At the DFT-PBEsol level, CuAlTe2 (I-42d) shows a volume per atom of 27 Å³ per atom.
At the DFT-r2SCAN level, trigonal Ag<sub>18</sub>N<sub>6</sub>NiO<sub>18</sub>Se<sub>5</sub> (#143) shows a volume per atom of 15 Å³ per atom.
According to DFT-r2SCAN, BaAc8Ir4 (C2/m) has a volume per atom of 40 Å³ per atom.
At the DFT-r2SCAN level, rock-salt BaTe (Fm-3m) shows a volume per atom of 44 Å³ per atom. In experiments on it, the volume is 42.62 Å³/atom (diffraction).